DFT results

Formula, Symmetry, System, experimental value, Method, Remark, Result
hexagonal W2MoSe6, "P-6m2, #187", -, -, LDA, -, orientationally averaged effective hole mass (harmonic average) 1.024 m₀
tetragonal Na3TaSe4, "I-42m, #121", -, -, LDA, -, average volume per atom 30 Å3/atom
triclinic C9H5N, "P-1, #2", pressurized to 2 GPa, -, HSE06+D3(BJ), -, computed lowest direct band-gap energy E_dir 3.882 eV
monoclinic C12Cl8AuN5O3, "C2, #5", -, -, r2SCAN+D3(BJ), -, computed band gap 1.1 eV
tetragonal Ca3SbBrCl2, "P4/mmm, #123", -, -, GGA-PBEsol, -, incompressibility 35 GPa
tetragonal Ta2Co, "I4/mcm, #140", (110)-plane biaxial strain: +1%, -, PBEsol+DMFT, -, largest persistent d-electron local moment in the paramagnet 0.099 Bohr magnetons; largest instantaneous d-electron local moment 1.437 Bohr magnetons; m*/m_band 1.077
tetragonal MgSc2Ir, "P4/mmm, #123", (110)-plane biaxial strain: +0.5%, -, r²SCAN, -, electronic density of states near the Fermi level (within about 0.2 eV) 0.529 states/eV per atom; average Fermi velocity 4.399 10⁵ m/s; energy difference ΔE with respect to the unstrained lattice 0.239 meV/atom; mean biaxial stress (tension positive) 0.508 GPa
tetragonal Ta3Pt4, "I4/mmm, #139", -, -, r²SCAN, -, average volume per atom 17 Å3/atom
monoclinic SnC2O4, "C2/c, #15", -1.5% biaxial (001) strain at constant perpendicular cell length, -, rev-vdW-DF2, -, energy difference ΔE with respect to the unstrained lattice 1.696 meV/atom; mean biaxial stress (tension positive) -0.967 GPa
rhombohedral H4GeNCl3, "R3, #146", -, -, LDA, doubtful: it relaxed to a cell whose proportions differ from the given one's by over 8%, average volume per atom 15 Å3/atom
monoclinic CsH3Cd2S2O10, "C2/m, #12", -, -, AM05, -, ΔEf -1.4 eV per atom
rhombohedral Tl6WO12, "R-3, #148", shear strain of +6.75% between the [11-20] and [0001] directions, -, r²SCAN, -, average nearest-neighbour interatomic distance 2.054 Å; distance from oxygen to the closest atom in its first coordination shell 1.909 Å; maximum first-shell O–neighbour separation r_max 2.417 Å
monoclinic WPS5, "C2/c, #15", -, -, HSE, -, average volume per atom 22 Å3/atom
GaAl5P4Sb2, Cm, on the lattice of GaAl5P4As2, -, LDA, -, orientationally averaged effective hole mass (harmonic average) 0.310 m₀
hexagonal ZrNbGaC, "P-6m2, #187", -, -, r²SCAN, -, average volume per atom 16 Å3/atom
orthorhombic MoO3, "Cmcm, #63", -0.5% axial strain in the [010] direction, unstrained MoO3 (Pnma): volume 12.68 Å³/atom (diffraction), rev-vdW-DF2, -, average volume per atom 13 Å3/atom
AgInSb, I4mm, -, -, GGA-PBEsol, without LO-TO splitting, ω_max(Γ) 106 cm-1
rhombohedral Ti2SbBi, "R-3m, #166", -, -, SOGGA, -, average volume per atom 22 Å3/atom
monoclinic Al2Se5, "C2/m, #12", pressurized to 4.5 GPa, -, M05-2X, -, computed band gap 4.0 eV
rhombohedral Na3Ag3As2, "R-3m, #166", -, -, AM05, -, ΔEf -0.3 eV per atom
Hf3TiS8, -, sheet, -, TM, -, ionization potential (IP) 6.3 eV
Mg2MoInO6, R3, -1% biaxial strain in the (0001) plane, -, CAM-B3LYP, -, magnetization M 0.1 μB/atom
monoclinic Sr5N2Se2, "C2/m, #12", -, -, N12-SX, -, computed lowest direct band-gap energy E_dir 1.665 eV
hexagonal PbRhO3, "P63/mmc, #194", cell parameters taken from BaRhO3, -, MS-B86bl, -, R at 589 nm 22.64 %; n at 589 nm 2.592; extinction coefficient at 589 nm 0.707; n at 193 nm 1.425
monoclinic BiS2, "C2/m, #12", +1.6% axial strain in the [001] direction, -, rev-vdW-DF2, -, orientationally averaged effective hole mass (harmonic average) 0.316 m₀; energy difference ΔE with respect to the unstrained lattice 0.715 meV/atom; uniaxial tensile stress (negative in compression) 0.649 GPa
cubic La3Cu4Si4, "I-43m, #217", -, -, r²SCAN, doubtful: this method may have relaxed the cell to another structure than the given one, R at 589 nm 53.99 %; n at 589 nm 3.259; extinction coefficient at 589 nm 3.193; n at 193 nm 1.027; extinction coefficient at 193 nm 2.159
Sc2MoO6, I-42m, -, -, WC, without LO-TO splitting, ω_max(Γ) 958 cm-1
orthorhombic MgZnV2O6, "Amm2, #38", up-up-down spin configuration, -, GGA-PBEsol, -, maximum spin magnetic moment on a single atom 1.000 Bohr magnetons; total energy difference ΔE relative to the FM-initialised state -0.533 meV per V atom
tetragonal Al2Cu, "I4/mmm, #139", -, Al2Cu (I4/mcm): formation enthalpy -9.75 kcal/mol (298 K), GGA-PBEsol, -, ΔEf -0.1 eV per atom
NaLiV2Se3S, C2/m, "+3% biaxial strain in the (001) plane, other dimensions held", -, GGA-PBEsol, doubtful: the gap is so narrow that the bands may be inverted, electron effective mass m* 0.84 m₀
tetragonal CoAg2Cu, "P4/mmm, #123", cell parameters taken from CoPt2Cu, -, GGA-PBEsol, -, polycrystalline transverse sound velocity 2.331 km s⁻¹; ΘD (elastic) 331.6 K
monoclinic Ga2Al2NSb3, "Cm, #8", -, -, HSE, -, computed band gap 0.0 eV